Calculated properties

benitoite-type CaKP3O9
functional: r2SCAN0
volume: 14.8 Å^3/atom
observed: volume = 14.88 Å³/atom (293 K, diffraction)

KNaO in P4/nmm
functional: r²SCAN
density ρ: 2.67 g/cm3
energy above the convex hull of competing phases: 2 meV atom⁻¹
energy of cohesion: 2.85 eV per atom

BaCuScSe3 in C2/m
functional: vdW-DF3-opt2
volume: 24.4 Å^3/atom

Mo2O3(PO4)2 in P-1
functional: r2SCAN+U
density ρ: 3.72 g/cm3
energy above the convex hull of competing phases: 10 meV atom⁻¹

TiLiCl3 in F222
functional: r2SCAN+U+rVV10
volume: 21.2 Å^3/atom

Ta3Pb2TlO10 in Amm2
functional: r²SCAN
net magnetization: 0.00 Bohr magnetons per atom

NiPO4 in C2/c, double counting: following, kelvin: 600
functional: PBEsol+DMFT at 600 K, paramagnetic
Eg (DMFT, paramagnetic): 0.3 eV
largest screened local moment along one axis from paramagnetic DMFT: 1.0 μB
maximum DMFT instantaneous local moment √⟨m_z²⟩: 1.33 μB

HgCs2S2 in I4/mmm
functional: HSE06
calculated bandgap: 3.10 eV

CaSnO4H2 in Fdd2
functional: r2SCAN+rVV10
E_form: -2.02 eV per atom

W3As2O12 in P31m
functional: r²SCAN
density ρ: 5.67 g/cm3
energy above the convex hull of competing phases: 20 meV atom⁻¹
energy of cohesion: 5.73 eV per atom

Tl5RhGd in P4/mmm
functional: r²SCAN
shear modulus: 25.2 GPa
Young's modulus of elasticity: 67 GPa

CuP2 in Pca21
functional: HSE06
E_form: -0.19 eV per atom
observed: CuP2 (P21/c): formation enthalpy = -0.418 eV/atom (298 K)